In experiments on unstrained AuIn2 (Fm-3m), the volume is 22.91 Å³/atom (diffraction). DFT-LDA predicts that AuIn2 (space group Fm-3m) (+3% biaxial strain in the (110) plane) has a volume per atom of 23.3 Å³/atom. r²SCAN gives AuCoIn₆NiPd (space group Pm) (-1.5% biaxial strain in the (001) plane) a volume per atom of 19.0 Å³/atom. Experimentally, FGdS (P4/nmm) has a volume of 16.75 Å³/atom (diffraction). MACE-MPA-0 (machine-learned potential) predicts that FGdS (space group P4/nmm) has a volume per atom of 17.2 Å³/atom. Experimentally, unstrained Si2V (P6422) has a volume of 12.82 Å³/atom (diffraction). MS-B86bl gives hexagonal Si₂V (-0.5% biaxial strain in the (11-20) plane) a volume per atom of 12.5 Å³/atom. GGA-PBEsol gives MnFe3 (space group Pmma) (+3% uniaxial strain along [100]) a volume per atom of 10.9 Å³/atom. r2SCAN+rVV10 predicts that Al₃RuTi (space group P3m1) has a volume per atom of 16.8 Å³/atom. r2SCAN+D3(BJ) predicts that Pt₃S₄Se₄Ti (space group P3m1) (at 1 GPa) has a volume per atom of 19.7 Å³/atom. GGA-PBEsol gives Mn₆N₂SnZn (space group P4/mmm) (+1% uniaxial strain along [100]) a volume per atom of 10.8 Å³/atom. PET-OMat-S (machine-learned potential) predicts that Ir₃Mg₄ (space group R3̄m) (remark: doubtful: it relaxed to a cell whose proportions differ from the given one's by over 8%) has a volume per atom of 17.1 Å³/atom. As measured, HgTe (F-43m) at ambient pressure has a volume of 34.01 Å³/atom (diffraction). r²SCAN gives HgTe (space group P6₃/mmc) (at 2 GPa) (remark: doubtful: it relaxed to a cell whose proportions differ from the given one's by over 8%) a volume per atom of 33.9 Å³/atom. GGA-PBEsol predicts that RuRhNiAg (space group Cmm2) has a volume per atom of 13.7 Å³/atom. PET-OMAD-S (machine-learned potential) predicts that Mg₃SSe₂ (space group P3m1) has a volume per atom of 24.9 Å³/atom. rVV10 predicts that C10H4Sb2S2 (space group P21/c) has a volume per atom of 13.9 Å³/atom. r²SCAN gives AlGeTaO6 (space group P42nm) (+3% uniaxial strain along [001]) a volume per atom of 10.1 Å³/atom. GGA-PBEsol gives CoMnTi₆ (space group I4/mmm) (at 3 GPa) a volume per atom of 14.2 Å³/atom. HSE predicts that WRe4Al (space group F-43m) has a volume per atom of 15.6 Å³/atom. PET-OMat-S (machine-learned potential) predicts that AsNa₉Te₃ (space group Pm3̄m) has a volume per atom of 29.9 Å³/atom. MACE-MPA-0 (machine-learned potential) gives Fe₆Mn (space group C2/m) (remark: not the ground state) a volume per atom of 10.8 Å³/atom. r2SCAN+rVV10 predicts that F₂HLi (space group R3̄m) has a volume per atom of 8.1 Å³/atom. GGA-PBEsol predicts that Ag₂AuCu₃Zn₈ (space group Pm) (remark: doubtful: the cell's symmetry or starting geometry may have kept it from a lower structure) has a volume per atom of 14.6 Å³/atom. r²SCAN predicts that Pd5Hf (space group Cmmm) has a volume per atom of 15.6 Å³/atom. GGA-PBEsol gives MgPd5Cd2 (space group I4/mmm) a volume per atom of 15.7 Å³/atom. HSE gives Y3Sc3B2N8 (space group R3m) a volume per atom of 10.9 Å³/atom. Experiment gives C6H6N2O4S (Cc) at ambient pressure a volume of 10.65 Å³/atom (291 K, diffraction). rVV10 gives C₆H₆N₂O₄S (space group Cc) (at 3 GPa) a volume per atom of 9.0 Å³/atom. GGA-PBEsol predicts that AsFeNi₅ (space group P4/mmm) has a volume per atom of 11.7 Å³/atom. MACE-MPA-0 (machine-learned potential) gives Ge₂LaMo₂O₁₆Y₃ (space group C2) a volume per atom of 12.8 Å³/atom. PET-OMat-S (machine-learned potential) gives SiGe3 (space group P-4m2) a volume per atom of 22.9 Å³/atom. GGA-PBEsol gives ZnAl2SnO6 (space group R3) (R3 order with 46% unlike pairs) a volume per atom of 9.9 Å³/atom. r²SCAN gives HfPd8 (space group I4/mmm) a volume per atom of 15.3 Å³/atom. GGA-PBEsol gives CuNiTi₄ (space group P4/mmm) (at 4 GPa) a volume per atom of 14.1 Å³/atom. r2SCAN+rVV10 predicts that S₈SnTiZr₂ (space group P3̄m1) has a volume per atom of 22.0 Å³/atom. r²SCAN predicts that Au₅Ta (space group P4/mmm) (+1.5% uniaxial strain along [100]) has a volume per atom of 17.6 Å³/atom.